First-principles data

Within AM05, CrPt4 in I4/m (remark: not the ground state) is found to have a calculated E_g of 0.00 eV.
Within DD-RSH-CAM, SrPtO3 in #63 is found to have a calculated E_g of 3.69 eV.
Within B1WC, Cd2SeTe in P-4m2 is found to have a calculated E_g of 1.25 eV.
Within revTPSS, 2H-CuAlO2 in #194 is found to have a calculated E_g of 1.94 eV.
Within HSE06+D3(BJ), Sb2Te in #129 is found to have a calculated E_g of 0.00 eV.
Within HSE06, Sc2AsSe in #166 (on the lattice of Sc2AsS) is found to have a calculated E_g of 0.00 eV.
Within r2SCAN+D4, CaIn2O4 in P21/m is found to have a calculated E_g of 2.62 eV. In experiments on CaIn2O4 (orthorhombic, Pnma), the band gap is 3.88 eV (powder, diffuse reflectance).
Within PBEsol, RbCsHg2As2 in #164 is found to have a calculated E_g of 0.00 eV.
V5FeRu2 in Cmmm was studied in HSE06, where its calculated E_g equals 0.00 eV.
Within r2SCAN+rVV10, Ba2SrMg2Sb4 in #12 (on the lattice of Ba2SrMg2As4) is found to have a calculated E_g of 0.00 eV.
Within HSE06, Cd2ZnSSe2 in #44 is found to have a calculated E_g of 1.80 eV.
Within HSE06, AuAgCl6 in R-3 (-1.5% biaxial strain in the (0001) plane, other dimensions held) is found to have a calculated E_g of 1.53 eV.
Within HSE06, ScCo3B2 in #191 is found to have a calculated E_g of 0.00 eV.
Within HSE06, MgHgSi2As3P in #1 is found to have a calculated E_g of 1.75 eV.
CGe2Pb5 in #121 was studied in r2SCAN, where its calculated E_g equals 0.00 eV.
Within optB88-vdW, YGeS in #129 is found to have a calculated E_g of 0.00 eV.
CuBiIn4 in #123 was studied in HSE06, where its calculated E_g equals 0.00 eV.
Within HISS, NbNi2Si3 in #115 is found to have a calculated E_g of 0.00 eV.
Within r2SCAN, MgBi4O8 in #2 is found to have a calculated E_g of 1.09 eV.
Within WC, IrPtCu2 in #99 (on the lattice of IrNiCu2) is found to have a calculated E_g of 0.00 eV.
Within HSE06, PdCo8 in #139 (+2% biaxial strain in the (001) plane) (remark: doubtful: it relaxed to a cell whose proportions differ from the given one's by over 8%) is found to have a calculated E_g of 0.00 eV.
Al5C3N in P63mc (-2% biaxial strain in the (0001) plane) was studied in r2SCAN+rVV10, where its calculated E_g equals 1.07 eV. Measurements on unstrained Al5C3N (alloy, P63/mmc) find a band gap of 2.2 eV.
KLiPdF6 in #149 was studied in DD-RSH-CAM, where its calculated E_g equals 9.29 eV.
IrBiS in P213 was studied in HSE06, where its calculated E_g equals 1.60 eV.
Al3B2NP4 in R3m (on the lattice of Ga3B2NP4) was studied in HSE06, where its calculated E_g equals 0.87 eV.
Within DD-PBE0, ZrTiF4 in Pm is found to have a calculated E_g of 2.07 eV.
Within HSE06, AgGaSTe in #24 is found to have a calculated E_g of 1.57 eV.
Within HSE06+D3(BJ), TiF in #166 (at 1.5 GPa) is found to have a calculated E_g of 0.00 eV.
Fr2CuAgO4 in #38 was studied in r2SCAN, where its calculated E_g equals 1.38 eV.
Within DD-RSH-CAM, Tl2BaSn2Te4 in C2/m is found to have a calculated E_g of 0.66 eV.
Li2MgZnAs2 in P-4m2 was studied in LDA+SOC, where its calculated E_g equals 0.76 eV.
Ga2PSb in #26 was studied in PBEsol, where its calculated E_g equals 0.15 eV.